Calculated properties

Re₂N (No. 194); PBEsol; density of states within about 0.4 eV of the Fermi level 0.389 states/eV per atom
2H-SnS2 (P-3m1), Sb substituting for Sn, under -2.4% of biaxial strain in the (0001) plane, 1 in 9; LDA (remark: doubtful: it includes the strain energy of another functional's geometry); substitution energy 1.07 eV
HfZr₄N₅ (No. 71); PBEsol; density of states within about 0.2 eV of the Fermi level 0.302 states/eV per atom
Li₄SiGeO₆ (No. 8); rigid-ion Morse (force field); shear modulus (Hill average) 34.69 GPa; Young's modulus (Hill average) 89.55 GPa; highest zone-centre vibration of the computed cell 930.3 cm⁻¹; energy of mixing from Li2GeO3 and Li2SiO3 in the Cmc21 structure 3.099 meV/atom
diamond cubic Sn; PET-OMat-S (machine-learned potential); volume 36.8 Å³ per atom [experiment: volume 34.19 Å³/atom (diffraction)]
YbTe (Fm-3m), (001) surface, 12.5 Å film; PBEsol; surface energy 0.45 J/m²
CuCrO₂ (No. 12), substitutional manganese on the chromium site, 1 out of 8; PBEsol; net spin moment of the cell 1 μB
ZrSnTe₄ (No. 10), 2D sheet, layer count 1; RPBE; work function 4.90 eV
rutile IrO₂ (001), 4.8 Å thick layer; PBE; work function 4.89 eV
HfTiN₂ (110) (No. 123), 6.6 Å thick layer; PET-MAD-S 1.6 (machine-learned potential); surface energy 1.38 J/m²
CaCdF₄ (No. 166); PET-MAD-S 1.6 (machine-learned potential); energy of formation -3.40 eV per atom
Mo₃ReS₈ (No. 25), substitutional chlorine on the sulfur site (site 1 of 4), 1 out of 16; PBE+D3(BJ); lattice constant a 3.138 Å; lattice constant b 12.33 Å; lattice constant c 5.434 Å; mean distance from the doped site to its 3 nearest neighbours 2.668 Å; change in volume per atom 2.127 %
CsCl-type CsI (Pm-3m), (110) surface, 13.2 Å film; HSE06@PBE; ionization potential 5.61 eV [experiment: CsI (Pm-3m): ionisation energy 6.4 eV (photoemission threshold)]
K (Im-3m), (001) surface, 7.8 Å film; PBEsol; surface energy 0.13 J/m² [experiment: K (bcc, Im-3m): mean surface energy 0.149 J/m²]
CoNiSi₄ (100) (No. 12), 12.3 Å thick layer; MACE-MPA-0 (machine-learned potential); surface energy 1.34 J/m²
In3N2As (Imm2); LDA; density of states within about 0.2 eV of the Fermi level 0.094 states/eV per atom
ScInN₂ (No. 156); LDA; mean electron mass 0.20 electron masses
W₅Mo (010) (No. 65), 4.5 Å thick layer; optB88-vdW; work function 4.82 eV
B₃P₂N (No. 36), substitutional carbon on the nitrogen site, 1 out of 8; PBEsol; lattice constant a 8.948 Å; lattice constant b 5.160 Å; lattice constant c 4.923 Å; mean distance from the doped site to its 4 nearest neighbours 1.639 Å; change in volume per atom 0.358 %
MgZnSe2 (R3m), (11-20) surface, 4.0 Å film; HSE06@PBE; computed smallest direct gap 3.747 eV
GaPSe₄ (100) (No. 82), 12.0 Å thick layer; HSE06@PBE; electron affinity 4.24 eV
NiB (Cmcm), neutral N interstitial, 24-atom cell; r2SCAN; density of states within about 0.4 eV of the Fermi level 0.330 states/eV per atom
WGe2 (I4/mmm); LDA; density of states within about 0.4 eV of the Fermi level 0.290 states/eV per atom
Ru5Ni (Pmn21), (100) surface, 5.4 Å film; r2SCAN+rVV10 (remark: doubtful: it includes the strain energy of another functional's geometry); surface energy 3.61 J/m²
SnGeO4 (Cmmm), (010) surface, 6.6 Å film; PBE; computed band gap 1.26 eV
La₂PtAu (010) (No. 38), 7.9 Å thick layer; PET-OMat-S (machine-learned potential); surface energy 0.80 J/m²
NaAg₄Br₅ (No. 12); PET-OMat-S (machine-learned potential); volume 25.4 Å³ per atom
ZrTi₃NbN₅ (No. 107); revTPSS; density of states within about 0.4 eV of the Fermi level 0.405 states/eV per atom
SnGe₂Se₂Te (112̄0) (No. 156), 6.2 Å thick layer; HSE06@PBE; computed smallest direct gap 1.309 eV
RuNi (R-3m), neutral Ni-on-Ru antisite, 32-atom cell, Ru-rich; LDA; defect formation energy -0.70 eV
Mn2ZrTiO6 (R3), neutral Zr vacancy, 40-atom cell; PBEsol (remark: doubtful); largest spin moment on one atom 3.770 μB
Ca₂SeTe (No. 160); r2SCAN; lattice constant a 4.804 Å; lattice constant c 23.84 Å